Computed values

When C4H9NO3 [P212121] is calculated with r2SCAN+rVV10 shifted to the HSE06 gap, the long-wavelength refractive index is 1.59, the electronic contribution to the dielectric constant is 2.54, the refractive index at 589 nm is 1.61, the long-wavelength refractive-index anisotropy is 0.094, the birefringence value (Δn) at λ = 589 nm is 0.100 and the Abbe number Vd is 68.

As measured, TlTe0.5S1.5 (Pnma) has a smallest direct gap of 1.61 eV (UV/Vis/NIR absorption). We ran HSE06 on orthorhombic ordered TlTe0.5S1.5 [Pnma, #62] and found that its theoretical min. direct gap is 1.90 eV, its theoretical band gap in the presence of spin-orbit coupling is 1.60 eV and its theoretical direct gap Eg,dir with spin-orbit coupling included is 1.70 eV.

We ran r²SCAN on orthorhombic Y-Fe-Al compound YFe2Al [Pmma, #51] and found that its CIELAB lightness L* is 78, its CIE a* is 0.00, its CIELAB b* is 0.00 and its C*ab is 0.00.

We ran r²SCAN on tetragonal barium strontium iridium oxide (BaSrIrO4) [I4mm, #107] and found that its ΘCW is 342 K.